DFT results

formula, symmetry, case, method, remark, top optical phonon [cm-1], measured
Hg1 Mg2 O3, "I4/mmm, no. 139", -, PET-OMAD-S (machine-learned potential), without LO-TO splitting, 539, -
As1 Te3, "Pmmm, no. 47", using the SbTe3 cell parameters, r2SCAN meta-GGA, without LO-TO splitting, 144, -
Br2 Pt1 S1, "P21/m, no. 11", +2% biaxial (100) strain at constant perpendicular cell length, DFT-LDA, without LO-TO splitting, 378, -
B8 BaO, -, -, rigid-ion Morse (force field), without LO-TO splitting, 464, BaO (Fm-3m): highest zone-centre phonon = 146 cm⁻¹ (infrared TO mode)